Computed values

Calculations on a nitrogen substitutional on oxygen in a sheet of yttrium oxyiodide (1 in 8) with PBEsol yield a substitution energy of 5.53 eV.

With PBEsol, we obtain for ScInAlN3 (P3m1) a formation energy of -0.98 eV/atom.

With r2SCAN, we obtain for tetragonal Pb2TeS (P4/mmm, #123) an energy of mixing from PbS and PbTe in the Fm-3m structure of 93.46 meV/atom.

Calculations on NaLiTaNbS6 (R3) with MACE-MPA-0 (machine-learned potential) (remark: doubtful: the cell and its end members may not have kept one structure) yield an energy of mixing from Li2TaNbS6 and Na2TaNbS6 in the R3 structure of 7.995 meV/atom.

Calculations on monoclinic CoCrSi2(100) (P21, #4) (9.1 Å film) with PBE yield a net magnetic moment of 0.24 μB/atom.

Calculations on a 2D form of rhombohedral CdPTe3 (R-3, #148) (2 layers) with HSE06@PBE yield an electron affinity of 4.21 eV.

Calculations on orthorhombic Mn2Fe3(010) (Fmmm, #69) (7.8 Å film) with MEAM (force field) yield a surface energy of 2.00 J/m2.

With LDA, we obtain for a nitrogen substitutional on oxygen (4-fold site) in rhombohedral InAl3O6 (R3, #146) (4.17% N) a calculated widest gap near the Fermi level of 2.352 eV and a calculated gap between filled and empty levels of 0.464 eV.

As measured, CuPt (R-3m) has a Debye temperature of 313.6 K (calorimetric, specific heat below 30 K). Calculations on tetragonal CuPt (P4/mmm, #123) with EAM (force field) yield a shear modulus (Hill average) of 52.01 GPa, a Young's modulus (Hill average) of 143.2 GPa, a Poisson's ratio (Hill average) of 0.377, a longitudinal speed of sound in a polycrystal of 3.958 km/s, a transverse speed of sound in a polycrystal of 1.760 km/s and an elastic Debye temperature of 252.8 K.

In experiments on CdO (Fm-3m), the mean surface energy is 0.5 J/m² (rough surface enthalpy from heat of dissolution of powder, heat of solution calorimetry). With PBEsol, we obtain for zincblende cadmium(II) oxide(110) (5.4 Å film) a surface energy of 0.85 J/m2.

With PBEsol, we obtain for cubic Mg3ZnSeS3 (Pm-3m, #221) a volume of 17.7 Å³/atom.

With PBE, we obtain for B2 AlRu(110) (8.5 Å film) a mean distance to the nearest neighbour of 2.589 Å, a distance between the film's outermost nuclei of 6.338 Å and a shortest distance between two atoms of 2.584 Å.

With PBE, we obtain for monoclinic zirconium titanate (C2/m, #12) a volume of 13.1 Å³/atom.

Calculations on a silicon substitutional on phosphorus in 2H-aluminium phosphide (1 in 18) with PW91 (remark: doubtful: the moment doesn't fit the electron count, so bands are partly filled on this k-mesh) yield a net spin moment of the cell of 0.500 μB and a largest spin moment on one atom of 0.072 μB.

With RPBE, we obtain for a 2D form of rhombohedral SnBiSbTe4 (R3m, #160) (2 layers) a calculated band gap of 0.52 eV.

Calculations on triclinic HfZrW2N4O4 (P1, #1) with PBEsol yield an energy of mixing from HfWN2O2 and ZrWN2O2 in the Pc structure of 0.136 meV/atom.

Calculations on a 2D form of rhombohedral In2SeS (R3m, #160) (2 layers) with LDA (remark: doubtful) yield an electron affinity of 5.05 eV.

Calculations on rhombohedral InGaSc2O6 (R3, #146) with PBE (remark: doubtful) yield a hole mass (harmonic mean over directions) of 1.439 m_e.

With r2SCAN, we obtain for a neutral platinum vacancy in tetragonal Li2PtH4 (I4/mmm, #139) (28-atom cell, from the pure elements) a formation energy of 3.03 eV.

With HSE06@PBE, we obtain for a 2D form of HfZrS4 a calculated band gap of 2.05 eV.

Calculations on a 2D form of orthorhombic PbSnO2 (Pmm2, #25) (1 layer) with rVV10 yield a mean distance to the nearest neighbour of 2.253 Å, a height between the outermost atoms of 2.453 Å, a lattice constant a of 4.109 Å and a lattice constant b of 11.33 Å.

With PBE+D3(BJ), we obtain for a 2D form of rhombohedral Pt3Se5S (R3, #146) (3 layers) a cleavage energy of 0.70 J/m2.

With PBE, we obtain for monoclinic Ta2As3P (Cm, #8) (remark: doubtful: it includes the strain energy of another functional's geometry) a formation energy of -0.49 eV/atom.

With optB88-vdW, we obtain for monoclinic Co2Al5(100) (C2/m, #12) (12.6 Å film) a density of states within about 0.2 eV of the Fermi level of 0.467 states/eV per atom.

With PBE, we obtain for cubic TaAg3 (Pm-3m, #221) a density of states within about 0.2 eV of the Fermi level of 1.873 states/eV per atom.

With SevenNet-0 (machine-learned potential), we obtain for a 2D form of molybdomenite (lead selenite) (1 layer) (remark: doubtful: it includes the strain energy of another functional's geometry) a formation energy of -1.00 eV/atom.

Calculations on a neutral oxygen interstitial in rhombohedral nickel monoxide (R-3m, #166) (28-atom cell, Ni-rich) with PBE yield a formation energy of 3.04 eV.

Calculations on Te substituting for Br in SbSBr (Pnma) (1 in 8) with PBE+D3(BJ) yield a substitution energy of 2.03 eV.

With PBE, we obtain for orthorhombic VPtNi (Imm2, #44) a formation energy of -0.44 eV/atom.

With PBE+D3(BJ), we obtain for monoclinic W2MoS5Se (Cm, #8) a hole mass (harmonic mean over directions) of 0.683 m_e.

Calculations on the (001) surface of AuTeI (P21/c) (10.7 Å film) with PBEsol yield an electron affinity of 4.90 eV.

With LDA, we obtain for hexagonal MnNiGe(11-20) (P63/mmc, #194) (4.1 Å film) a density of states within about 0.2 eV of the Fermi level of 0.788 states/eV per atom, a spin polarisation near the Fermi level of -36.28 % and a largest spin moment on one atom of 3.621 μB.